Calculated properties

As measured, MnB2 (P6/mmm) has a volume of 7.92 Å³/atom (diffraction). PBEsol gives AlB2-type MnB2 in P6/mmm an atomic volume of 7.4 Å³/atom.
PBE0 predicts that Mn2Ta Laves phase (remark: in its own antiferromagnetic order) has a net spin moment of 0.00 μB/atom.
Experiment gives Os (P63/mmc) a shear modulus of 275.2 GPa (single crystal, Hill average of measured single-crystal constants), a Young's modulus of 620 GPa (hexagonal, 298 K), a Poisson's ratio of 0.25 (hcp), a C11 of 749.5 GPa (single crystal, 300 K), a C12 of 229.9 GPa (single crystal, 300 K) and a C13 of 217.8 GPa (single crystal, 300 K). revPBE+D3 predicts that Os in P63/mmc has a G (polycrystalline average) of 288 GPa, an orientation-averaged Young's modulus of 706 GPa, an isotropic transverse contraction ratio of 0.226, a single-crystal elastic constant C11 of 800 GPa, a single-crystal elastic constant C12 of 237 GPa and a single-crystal elastic constant C13 of 226 GPa.
LDA predicts that NaP2S6Yb in P-1, #2 has a spin contribution to the Yb magnetic moment of 0.51 μ_B.